We ran PET-MAD-S 1.6 (machine-learned potential) on ordered Sc0.75Al0.25N (space group P4/mmm) and found that its volume per atom is 11 Å^3/atom. When Ge2Si3C3Sn2 (space group P3m1) is calculated with rev-vdW-DF2, the formation enthalpy is 0.3 eV/atom. When ZnGeSi2O7 (space group C2) is calculated with rigid-ion Morse (force field), the bulk modulus B0 is 179 GPa. When anatase TiO2 (space group I41/amd) (at p = 10 GPa) is calculated with SCAN (remark: doubtful: it includes the strain energy of another functional's geometry), the enthalpy relative to the P21/c phase is 67.58 meV per atom. As measured, ZrO2 (phase not stated) has a formation enthalpy of -1100.6 kJ/mol (298 K). We ran DFT (LDA) on polar orthorhombic ZrO2 (remark: doubtful: it includes the strain energy of another functional's geometry) and found that its formation enthalpy is -3.8 eV/atom. Measurements on BiSeBr (Pnma) find a smallest direct gap of 1.54 eV (film, room-temperature photoluminescence peak). When BiSeBr (space group Pnma) is calculated with PBE+D3 (remark: doubtful: it relaxed to a cell whose proportions differ from the given one's by over 8%), the theoretical Eg (direct) is 1.614 eV. When BaTiSe2H2 (space group Pmm2) is calculated with PET-OMat-S (machine-learned potential) (remark: without LO-TO splitting), the highest phonon wavenumber at q = 0 (without LO–TO splitting) is 1390 cm-1. In experiments on LiNbO3 (R3c), the band gap is 3.97 eV (optical absorption edge). We ran TPSS on LiNbO3 (space group R3m) and found that its theoretical E_gap is 2.9 eV. We ran PBE+D3(BJ) on 4Hb-TaS2 (space group P63/mmc) (with the lattice vectors of TaSe2) and found that its mean nearest-neighbour distance is 2.496 Å and its ⟨d⟩ from the S site to its 3 NNs is 2.496 Å. We ran DFT-PBEsol on LaLuSc2O6 (space group I-42m) and found that its me* is 1.22 m₀. We ran DFT-PBEsol on BaGa2As2 (space group P21/c) (at p = 4.5 GPa) (remark: doubtful: the k-points may have missed a band edge, or a crossing of bands) and found that its theoretical E_gap is 1.1 eV. When CuO (space group P42/mmc) (under +4.5% shear between [110] and [001]) is calculated with DFT-r2SCAN, the mean density of states in a window of roughly ±0.2 eV centred on EF is 0.552 states/eV per atom, the Fermi-surface average of vF is 2.960 10⁵ m/s, the ΔE vs. the undeformed cell is 0.690 meV per atom and the stress in shear is 0.471 GPa.